- monoclinic O₂Zr (P2₁/c, monoclinic), at 10 GPa: HSE03 calculated smallest direct gap 5.541 eV; vs measured: O2Zr (monoclinic, P21/c) at ambient pressure: smallest direct gap 5.3 eV (electron energy loss spectroscopy)
- ordered Hg₀.₅Zn₀.₅Te₀.₂₅S₀.₇₅ (Cm, monoclinic): optPBE-vdW lowest optical phonon at the zone centre (negative if imaginary) 16.73 cm⁻¹
- AgSn₃ (P4/mmm, tetragonal): PBEsol (remark: doubtful) lowest optical phonon at the zone centre (negative if imaginary) 10.70 cm⁻¹
- chalcopyrite AgGaTe₂: TPSS calculated band gap 0.47 eV; vs measured: band gap 1.31 eV (chalcopyrite, 300 K, direct)
- AgAl₂IO₃ (Cm, monoclinic): HSE06 (remark: doubtful) calculated band gap 0.33 eV
- AlBa₂O₆Ta (Fm3̄m, cubic): PBEsol static dielectric constant 23.6
- tungstenite (S₂W) (P6₃/mmc, hexagonal), -3% [11̄00] uniaxial strain: r2SCAN+D3(BJ) mean transverse strain 0.575 %
- HfThBr8 (I-4m2): HSE06 (remark: without LO-TO splitting) highest zone-center phonon frequency 216 cm-1
- Br₅Cs₂STa (I4mm, tetragonal): PBEsol (remark: doubtful) hole mass (harmonic mean over directions) 1.433 m_e
- Cs₂H₂S (I4/mmm, tetragonal): PBEsol formation energy -0.66 eV/atom
- GeIr (P6₃/mmc, hexagonal): rev-vdW-DF2 volume 16.7 Å³/atom; vs measured: GeIr (Pnma): volume 15.37 Å³/atom (diffraction)
- NbP₂Sc (R3̄m, rhombohedral), lattice parameters set to ScZrP₂ values: r2SCAN density of states within about 0.2 eV of the Fermi level 0.418 states/eV per atom, mean Fermi velocity 4.564 10⁵ m/s
- Au₅Cu (Pmmm, orthorhombic): r2SCAN density 17.54 g/cm³, mean distance to the nearest neighbour 2.771 Å, lattice constant a 2.870 Å, lattice constant b 2.952 Å, lattice constant c 11.72 Å, mean distance from the Au site to its 12 nearest neighbours 2.887 Å
- CuIn2 (Fm-3m): LDA volume 19.5 Å³/atom
- ordered In₀.₈Ga₀.₂As₀.₂Sb₀.₈ (Imm2, orthorhombic), +2.4% biaxial strain parallel to (001): r2SCAN volume 33.3 Å³/atom
- Sr3FeNb2O9 (P-3m1): PBEsol (remark: without LO-TO splitting) highest zone-center phonon frequency 791 cm-1